DFT results

[mBEEF] barium magnesium tin telluride (BaMgSn2Te4) (P2/m): calculated direct gap Eg,dir = 0.261 eV
[TASK] magnesium silver indium selenide (MgAgInSe3) (Cm): calculated direct gap Eg,dir = 1.432 eV
[DSH] tantalum(V) oxide (Cmmm): calculated direct gap Eg,dir = 5.227 eV [measured: Ta2O5 (Amm2): band gap = 4.0 eV (powder, diffuse reflectance)]
[HSE06] TlHfS2Cl (P21/m), -1.5% uniaxial strain along [010]: calculated direct gap Eg,dir = 2.191 eV
[HSE06] lithium scandium telluride (LiScTe2) (R-3m): calculated direct gap Eg,dir = 2.093 eV
[AK13] Ti3Si5C8 (P3m1): calculated direct gap Eg,dir = 1.085 eV
[r²SCAN+D4] Na2Bi2O2SSe (P4mm), -1.5% uniaxial strain along [001]: calculated direct gap Eg,dir = 1.684 eV
[r2SCAN] magnesium zinc selenide (Mg3ZnSe4) (R-3m), at 10 GPa: calculated direct gap Eg,dir = 2.012 eV